tetragonal NbIr in #123
functional: PBE
crystal density: 14.81 g/cm^3
nearest-neighbor distance averaged over all atoms: 2.809 angstrom
lattice parameter along the a axis: 2.867 angstrom
lattice parameter c: 3.889 angstrom
mean distance d_avg of the 14 nearest atoms from the Ir site: 2.980 angstrom
lab value: density 15.2 g/cm³ (L1_0), a = 2.85, c = 3.861 Å (diffraction)

cubic LiAg3Cl4 in #215, -1% (001) biaxial strain
functional: PBE
crystal density: 3.804 g/cm^3
nearest-neighbor distance averaged over all atoms: 2.483 angstrom
shortest Cl nearest-neighbour distance: 2.404 angstrom
distance from chlorine to the furthest atom in its first coordination sphere: 2.615 angstrom
lattice strain perpendicular to the (001) planes: 1.658 %